Simulation summary

## delafossite CuAlO2 [R-3m]
rVV10+U results
average volume per atom: 10.3 Å³ per atom
measured: volume 10.04 Å³/atom (diffraction)

## NbTaSi4 [F222, no. 22]
PBEsol results
theoretical density: 7.422 g cm⁻³
⟨dNN⟩: 2.542 Å
lattice constant a: 4.765 Å
unit-cell edge length b: 8.389 Å
unit-cell edge length c: 8.645 Å
mean bond length between the Nb site and its 14 nearest neighbours: 2.856 Å

## CdZnSSe [R3m, no. 160], in the unit cell of HgZnSSe
r²SCAN+rVV10 results
calculated band gap Eg: 1.20 eV
measured: Cd0.5Zn0.5S0.5Se0.5 (wurtzite, P63mc): band gap 2.43 eV (film, 300 K, optical transmission)

## AgIn [P-6m2, no. 187], +2% (11-20) biaxial strain, out-of-plane dimension fixed
r²SCAN+rVV10 results
calculated band gap Eg: 0.00 eV

## InAlAsP [Pmm2, no. 25], in the unit cell of InGaAsP
PBE results
calculated band gap Eg: 1.11 eV

## TaNbO5 [P2/m], +2.25% biaxial strain in the (001) plane, other dimensions held
PBEsol results
remark: doubtful
reciprocal of the direction-averaged inverse hole effective mass: 5.334 m0

## AuIn2Sb2 [P-3m1, no. 164], pressure: 2 GPa
PBE results
remark: doubtful: the cells may differ in a second way, such as a distortion that only some of them made, so their differences needn't come from the stated change
lattice constant a: 3.322 Å
unit-cell edge length c: 25.83 Å
theoretical density: 9.013 g cm⁻³
⟨dNN⟩: 3.134 Å
volumetric strain: -4.184 %

## WReS2Se2 [P-6m2, no. 187], (11-20)-plane biaxial strain: -1.6%
LDA results
electronic density of states near the Fermi level (within about 0.2 eV): 0.368 states/eV per atom